## aluminum orthotantalate (AlTaO4) (C2/m, no. 12), (100) surface, 11.6 Å thick layer
PBEsol results
VBM depth below vacuum: 7.7 eV

## MgCdB4H16 (Cmm2, no. 35)
r2SCAN results
mean atomic volume: 9 A^3/atom

## ordered In0.5Ga0.5Se (R3m, no. 160), ultrathin sheet, 3-layer
LDA results
remark: doubtful
E_vac − E_CBM: 5.0 eV

## MoAl5 (P6322, no. 182)
PBEsol results
enthalpy of formation: -0.2 eV/atom

## In2Al3Ga5N10 (Pm)
MACE-MPA-0+D3(BJ) (machine-learned potential) results
K0: 224 GPa

## α-trisilicon tetranitride, point defect C_N (site 1 of 4), 1 out of 16
PBE results
calculated widest DOS gap near the Fermi level EF: 3.507 eV
calculated energy gap between occupied and unoccupied states: 0.897 eV
observed: undoped Si3N4 (P31c): optical gap 5.6 eV (powder, diffuse reflectance edge)

## MoSTe (Cm), sheet, 2 layers
PBE+D3(BJ) results
average distance from each atom to its closest neighbor: 2.502 Å
distance between the outermost atomic planes: 10.50 Å
mean interlayer distance: 6.680 Å

## NaLiO (P63/mmc, no. 194), point defect v_Na[0], 24 atoms per supercell
PBE+D3(BJ) results
net spin magnetic moment per cell: 1 μ_B
largest on-site spin moment: 0.115 μ_B

## HfTaTiRuO8 (P-1, no. 2)
PBEsol results
remark: doubtful: the cell and its end members may not have kept one structure
enthalpy of mixing ΔH_mix from the C2/m end members HfTaTi2O8 and HfTaRu2O8: -14.59 meV per atom

## ordered W0.5Mo0.5Te2 (Pm, no. 6), ultrathin sheet, 2-layer
SCAN results
electron work function: 4.5 eV

## Pt2LiAg3H4 (C2, no. 5)
PBEsol results
remark: doubtful: the cell and its end members may not have kept one structure
enthalpy of mixing ΔH_mix from the Immm end members PtAg2H2 and PtLi2H2: 0.956 meV per atom

## TiSSe (P3m1, no. 156)
optB88-vdW results
remark: doubtful: it includes the strain energy of another functional's geometry
enthalpy of formation: -1.3 eV/atom

## BaNCSCl (P21/m, no. 11)
LAK results
remark: doubtful: it includes the strain energy of another functional's geometry
enthalpy of formation: -1.4 eV/atom

## ZnIn2 (I4/mcm, no. 140), (101) surface, 6.3 Å thick layer
PBEsol results
electron work function: 4.1 eV

## YAgMg (P31m), neutral Mg-on-Ag antisite, 27-atom cell
r²SCAN+D3(BJ)-ATM results
D(E) averaged from about 0.4 eV below to about 0.4 eV above EF: 0.824 states/eV per atom

## CdI2-type iron dibromide, ultrathin sheet, 2-layer
LDA results
D(E) averaged from about 0.2 eV below to about 0.2 eV above EF: 1.264 states/eV per atom
spin polarization near the Fermi level: -100 %
largest on-site spin moment: 3.328 μ_B